Crystal  Space group  Case  Method  Remark  Result  expt.
Mg4Mn3Ga3  R3  -  r2SCAN meta-GGA  -  density 4.48 g/cm³; cohesive energy 2.63 eV/atom; states at Fermi level 0.422 per eV per atom  -
1T-manganese ditelluride  -  -  HSE06+D3  -  density 6.99 g/cm³; energy above competing phases 135 meV/atom  MnTe2 (Pa-3): density 6.15 g/cm³ (from lattice constant)
MgCr2Te4  Fd-3m  -  HSE06 hybrid DFT  -  calculated band gap 0.62 eV  -
Cu5AlTe4  P-42m  -  r2SCAN meta-GGA  -  formation energy -0.05 eV per atom  -
CaYMn2O6  Pmc21  -  r2SCAN meta-GGA  -  largest atomic moment 2.96 μB; magnetisation 0.76 T; size of the spin polarisation at Fermi level 100 %; lead of parallel spins over the best other order 22 meV per magnetic atom  -
zinc selenogallate (ZnGa2Se4)  P-42c  -  HSE06 hybrid DFT  -  calculated least direct gap 2.28 eV; density 5.04 g/cm³; energy above competing phases -21 meV/atom  ZnGa2Se4 (defect chalcopyrite (uncertain)): density 5.21 g/cm³; ZnGa2Se4 (defective stannite, I-42m): band gap 2.32 eV (single crystal, 298 K, optical absorption)
NaCrTe2  P63/mmc  (10-10) surface  r2SCAN meta-GGA  -  surface energy 0.48 J/m²  -
(103) Y2CrNiSi4 surface  Pmmn  -  r2SCAN meta-GGA  -  work function 3.59 eV  -
chalcopyrite In0.5Al0.5As  -  -  r2SCAN meta-GGA  -  bulk modulus 67 GPa  -
Ni2InSb3  Imm2  -  r2SCAN+rVV10  -  volume 22.6 Å³ per atom  -
Sc3TiN4  Cmmm  -  r2SCAN meta-GGA  -  formation energy -2.12 eV per atom  -
Ni2IrO5  P-1  -  HSE06 hybrid DFT  -  calculated band gap 0.75 eV  -
Zn3SnO5  Pmn21  -  r2SCAN+rVV10  -  calculated least direct gap 1.34 eV  -
Mn3Te4  P-43m  -  r2SCAN meta-GGA  -  density 4.93 g/cm³; energy above competing phases 150 meV/atom; cohesive energy 3.05 eV/atom; states at Fermi level 0.43 per eV per atom  -
Al2SiO5  C2/c  -  r2SCAN meta-GGA  -  volume 8.4 Å³ per atom  Al2SiO5 (P-1): volume 9.19 Å³/atom (diffraction)
Cr2TeSe  P-6m2  (11-24) surface  r2SCAN meta-GGA  -  work function 4.20 eV  -
Pt9Si  C2/m  -  r2SCAN meta-GGA  -  formation energy -0.24 eV per atom  -
vanadium trioxide (V2O3)  Pbcn  -  r2SCAN+U  -  volume 9.8 Å³ per atom  V2O3 (R-3c): volume 9.86 Å³/atom (diffraction)
(001) CsAuHg surface  Pnma  -  r2SCAN meta-GGA  -  ionization energy 3.69 eV  -
In2Hf2(Se2)(P2Se6)Se4  C2/m  -  r2SCAN+rVV10  -  calculated band gap 0.55 eV  -
Ba3Re2O9  C2  -  HSE06 hybrid DFT  -  mass that the first step gives off as O2 1.7 %  -
Th2TcCo3  C2/m  double counting: fixed, kelvin: 600  PBEsol+DMFT at 600 K with a fixed double counting  -  magnetic ions' share of the states at the poorer edge of the gap by DMFT, taken as 0 if there is no gap or a wide band sets it 0.00 %  -
Rb4NaGeO3(NH)(NH2)  P-1  -  G0W0 from r2SCAN, before the exciton  -  calculated band gap by G0W0, before the exciton 4.51 eV  -
Na3Y2TiSe6  P-3m1  -  r2SCAN meta-GGA  the magnetic order is undecided  largest atomic moment 0.88 μB; magnetisation 0.00 T  -